Calculated properties

Within r²SCAN+D4, RbMg$_{4}$Sb$_{3}$ (No. 123) (under uniaxial strain of +1% in the [001] direction) is found to have a computed lowest direct band-gap energy E$_{dir}$ of 1.518 eV.

KNaSr2Cl6 (R3) was studied in HSE06 hybrid DFT (remark: doubtful), where its hole effective mass m$_{h}$* harmonically averaged over directions equals 2.264 mₑ.

MgCoO$_{2}$ (No. 47) was studied in DFT (PBEsol), where its unit-cell edge length a equals 2.892 Å, its b-axis lattice constant equals 2.988 Å, its lattice parameter c equals 4.216 Å, its volumetric mass density equals 5.253 g/cm^3 and its mean distance to the closest neighbouring atom equals 2.079 Å.

Within PBEsol+DMFT, Pt$_{5}$Ni$_{3}$ (No. 65) is found to have a long-time d-shell moment in the paramagnet (maximum over sites) of 0.409 Bohr magnetons, an instantaneous d-shell moment (maximum over sites) of 1.064 Bohr magnetons and a quasiparticle mass enhancement of 1.699.

Sc$_{4}$HfTaCo$_{6}$ (No. 139) was studied in r2SCAN meta-GGA, where its volumetric mass density equals 8.001 g/cm^3, its mean distance to the closest neighbouring atom equals 2.677 Å, its unit-cell edge length a equals 4.425 Å, its lattice parameter c equals 18.93 Å and its mean Hf-site bond distance (CN = 8) equals 2.645 Å.

Within DFT (PBEsol), CoRhAs$_{2}$ (No. 31) (remark: without LO-TO splitting) is found to have a top zone-centre optical mode of 301 cm^-1.

Within BEEF-vdW, Y$_{5}$Mo$_{2}$O$_{12}$ (No. 12) is found to have a computed bandgap of 0.17 eV.

Within r²SCAN+rVV10, carbon diselenide (CSe$_{2}$) (No. 60) (remark: doubtful: it includes the strain energy of another functional's geometry) is found to have a formation energy per atom of 0.69 eV/atom.

NiTlSe (C2/m) was studied in PET-OMat-S (machine-learned potential), where its lowest optical-branch frequency at the BZ center (negative for an imaginary mode) equals 44.68 cm^-1.

Within GW (G₀W₀@LDA), Al3P2As (P3m1) (at 2 GPa) is found to have a computed bandgap of 1.82 eV.

SrCu (No. 166) (+0.75% (0001) biaxial strain) was studied in r2SCAN meta-GGA, where its DOS within ~0.2 eV of E$_{F}$ equals 0.541 states/eV per atom, its mean Fermi velocity ⟨v$_{F}$⟩ equals 5.209 10⁵ m/s, its energy relative to the unstrained structure equals 0.718 meV per atom and its ⟨σ$_{∥}$⟩ (tension positive) equals 0.534 GPa.

Within HSE06 hybrid DFT, Co$_{2}$SbPO$_{6}$ (No. 63) (remark: not the ground state) is found to have a net magnetization of 0.60 μB/atom.

Within GAM, Sn5SSe3Te (I4mm) (at 0.5 GPa) is found to have a cell volume per atom of 31.8 Å3/atom.

Within HISS, CaPb2S3 (P-3m1) is found to have a θ$_{D}$^el of 275.6 K.

Within DFT-LDA, ordered Sr$_{0.8}$Ca$_{0.2}$S (No. 139) is found to have a cell volume per atom of 24.9 Å3/atom.

Ba$_{2}$CoPO$_{6}$ (No. 225) (with the lattice vectors of Sr$_{2}$CoPO$_{6}$) was studied in DFT (PBEsol), where its mean distance to the closest neighbouring atom equals 1.937 Å and its mean Ba-site bond distance (CN = 12) equals 2.648 Å.

Within DFT (PBEsol), ordered Sn$_{0.1875}$Ge$_{0.75}$Si$_{0.0625}$ (No. 160) is found to have a bulk modulus K of 61 GPa.

Within DFT (PBEsol), In$_{2}$Sc$_{3}$AlN$_{6}$ (No. 6) is found to have a hole effective mass m$_{h}$* harmonically averaged over directions of 0.425 mₑ, a G$_{Hill}$ of 125.4 GPa, a Hill Young's modulus E$_{H}$ of 312.6 GPa, a ν (Hill average) of 0.246 and a v$_{L}$ (polycrystal) of 7.968 km/s.

C$_{10}$H$_{6}$O$_{6}$ (No. 15) (pressure: 0.5 GPa) was studied in PBEsol+D3(BJ), where its computed lowest direct band-gap energy E$_{dir}$ equals 2.341 eV.

As measured, YBi (Fm-3m) has a band gap of 0 eV (metallic, no gap). YBi (Pm-3m) was studied in DFT-LDA, where its computed bandgap equals 0.00 eV.

silicon dioxide (SiO$_{2}$) (No. 182) was studied in r2SCAN meta-GGA (remark: doubtful), where its hole effective mass m$_{h}$* harmonically averaged over directions equals 1.675 mₑ.

ordered Sc4SiNSe1.5S0.5 (C2/m, No. 12) was studied in PET-OMAD-S (machine-learned potential), where its formation energy per atom equals -1.46 eV/atom.

Cs$_{2}$TaOBr$_{5}$ (No. 107) (pressure: 6 GPa) was studied in DFT-LDA, where its computed lowest direct band-gap energy E$_{dir}$ equals 1.437 eV.

Nb$_{11}$W (No. 65) was studied in DFT (PBEsol), where its DOS within ~0.4 eV of E$_{F}$ equals 1.298 states/eV per atom, its G$_{Hill}$ equals 33.52 GPa, its Hill Young's modulus E$_{H}$ equals 95.00 GPa, its ν (Hill average) equals 0.417, its v$_{L}$ (polycrystal) equals 4.946 km/s and its polycrystalline transverse sound velocity equals 1.865 km/s.